At the r²SCAN+U level, triclinic LiMg₇GeV₁₅O₃₂ (space group #1) shows a modulus of rigidity of 71 GPa and a Young modulus of 187 GPa.
According to HSEsol, monoclinic Sr₅O₄(O₂) (space group #12) has an average volume per atom of 15.9 Å3/atom.
At the HSE level, tetragonal Ag₂MgGeS₄ (space group #121) shows a computed smallest direct band-gap energy Eg,dir of 2.00 eV.
According to HSE, monoclinic Cu₂CdSiTe₂S₂ (space group #5) has a computed energy band gap of 1.66 eV.
At the r²SCAN level, PrPa2O6 (space group P-3m1) shows a density ρ of 9.28 g/cm^3, an energy relative to competing phases of -2 meV atom⁻¹ and a DOS at EF of 0.26 per eV per atom.
At the r²SCAN level, Nd(IO3)3 (space group P21/c) shows an energy of the self-trapped hole level above the valence band maximum of 1.83 eV and a self-trapped hole (STH) binding energy of 0.54 eV.
According to r²SCAN, γ-Nb₅Si₃ has a net magnetization of 0.00 μB per atom.
At the r²SCAN level, trigonal Mg₈Ni₃CdSb₃Te₆ (space group #156) shows a B0 of 61 GPa.
According to HSE, BeB2O4 (space group Cc) has a computed smallest direct band-gap energy Eg,dir of 9.97 eV, a density ρ of 3.17 g/cm^3 and an energy relative to competing phases of 21 meV atom⁻¹.
According to HSE, chalcopyrite LiGaSe₂ has a computed energy band gap of 3.24 eV. In the lab, LiGaSe2 (I-42d) shows a band gap of 3.3 eV (powder, diffuse reflectance).
According to r²SCAN, tetragonal Ir₃AsP (space group #139) has a B0 of 128 GPa.
According to r²SCAN+rVV10, monoclinic ZrSe₃ (space group #11) has a density ρ of 5.64 g/cm^3, an energy relative to competing phases of -61 meV atom⁻¹ and an atomisation energy per atom of 4.75 eV/atom.
At the HSE level, CaFe2O4-type MgAl₂O₄ shows an energy relative to competing phases of 100 meV atom⁻¹.
At the HSEsol level, monoclinic Y₂Cu₅Be₂Al₃ (space group #12) shows an average vacancy-set energy of 1.86 eV.
According to r²SCAN, La2IrO6 (space group P21/c) has a max. atomic moment of 1.11 Bohr magnetons, a magnetization of 0.00 T and a FM stabilisation energy against the most favourable competing order of -21 meV per magnetic atom.
According to r²SCAN, cubic Ni₂₄Ir₅ (space group #217) has an average volume per atom of 11.3 Å3/atom.
At the r²SCAN level, tetragonal CsTa₂₆Nb₄S₄ (space group #123) shows a modulus of rigidity of 42 GPa and a Young modulus of 113 GPa.
At the r²SCAN level, the (22-1) surface of CuScW2O8 (space group C2/c) shows a surface energy σ of 0.80 J/m².
At the r²SCAN level, the (210) surface of ZrRhGe (space group F-43m) shows a surface energy σ of 1.45 J/m².
According to GGA-PBEsol, tetragonal K₂HgSnS₄ (space group #121) (compare: mixture) has a volume calculated with the PBEsol functional of 25.06 Å3/atom and a PBEsol formation enthalpy ΔHf at 0 K of -0.751 eV/atom.
According to the study of doping limits (r²SCAN+rVV10, against HSE06's band edges), hexagonal WSi₂N₄ (space group #194) has a p-type Fermi-level pinning energy above the valence-band maximum of -1.03 eV, an n-type doping limit below the conduction band minimum of 0.58 eV and a max(n-type doping limit below CBM, p-type doping limit above VBM) of 0.58 eV.
According to r²SCAN+rVV10, monoclinic TbRhO₃ (121) (space group #11) (remark: 4f levels left out) has an ionisation potential from a semi-local functional of 5.52 eV and a CBM depth below vacuum (semi-local functional) of 4.52 eV.
At the r²SCAN level, orthorhombic ZnTiRuO₆ (space group #65) shows an average volume per atom of 10.5 Å3/atom.
At the r²SCAN level, monoclinic AcNbO₄ (space group #13) shows an average volume per atom of 14.8 Å3/atom.
At the r²SCAN level, trigonal Be₄AlC₂N (space group #156) shows a density ρ of 2.73 g/cm^3, an energy relative to competing phases of 70 meV atom⁻¹ and an atomisation energy per atom of 5.40 eV/atom.
At the r²SCAN level, the (11-1) surface of Li3Pr2(BO3)3 (space group P21/c) shows a surface energy σ of 0.91 J/m².
At the r²SCAN level, triclinic BaSi₅BO₂N₇ (space group #1) shows a net magnetization of 0.00 μB per atom.
At the r²SCAN+D4 level, triclinic Bi₃Sb₂I₅F₁₀ (space group #2) shows a net magnetization of 0.00 μB per atom.
According to r²SCAN, a neutral zirconium-site vacancy in cubic ZrPdBi (space group #216) has a change in net magnetic moment per vacancy of 0.00 Bohr magnetons.
At the r²SCAN level, La3MoN5 (space group I4/mcm) shows a B0 of 129 GPa.
At the r²SCAN level, orthorhombic Tm₂Te₃ (013) (space group #70) shows a surface energy σ of 0.41 J/m².
At the HSE level, ferroelectric orthorhombic HfO₂ shows a computed smallest direct band-gap energy Eg,dir of 6.33 eV and a computed band gap in the presence of spin-orbit coupling of 6.05 eV. Measurements on HfO2 (monoclinic, P21/c) find a smallest direct gap of 5.61 eV (powder, 300 K, diffuse reflectance) and a band gap of 5.7 eV.